Calculated properties

With r2SCAN, we obtain for Sr2ZnSn3 in P63/mmc, hexagonal a mean atomic volume of 30.5 Å3/atom.

With r2SCAN, we obtain for CdAl10O16 in R3m, rhombohedral a mean atomic volume of 9.6 Å3/atom.

Calculations on Ag16Sn7ReTe8S16 in Fmm2 with r2SCAN+rVV10 yield a mean atomic volume of 26.4 Å3/atom.

Calculations on 1T-TaS2 in P-3m1, trigonal with r2SCAN+D4 yield a mean atomic volume of 19.8 Å3/atom. As measured, TaS2 (Fmm2) has a volume of 35.06 Å³/atom (diffraction).

With r2SCAN, we obtain for Ga14AlCrO24 in P1, triclinic a mean atomic volume of 10.4 Å3/atom.

Calculations on Sc3Mg4Al in P4mm, tetragonal with r2SCAN yield a mean atomic volume of 22.0 Å3/atom.

With r2SCAN, we obtain for Er2Os2Al in Immm a mean atomic volume of 19.9 Å3/atom.

With r2SCAN, we obtain for Y2Ni2Cu15 in R-3m, rhombohedral a mean atomic volume of 13.2 Å3/atom.

Calculations on NiZnGa4 in I4/mcm, tetragonal with r2SCAN+rVV10 yield a mean atomic volume of 15.1 Å3/atom.

Calculations on YMg10Ag2 in Fmmm, orthorhombic with r2SCAN yield a mean atomic volume of 21.9 Å3/atom.

Calculations on Gd2NiRu3 in P63/mmc, hexagonal with r2SCAN yield a mean atomic volume of 17.3 Å3/atom.

Calculations on Y4Mo4O11 in Pbam, orthorhombic with r2SCAN+U yield a mean atomic volume of 13.2 Å3/atom. In the lab, Y4Mo4O11 (Pbam) shows a volume of 12.54 Å³/atom (293 K, diffraction).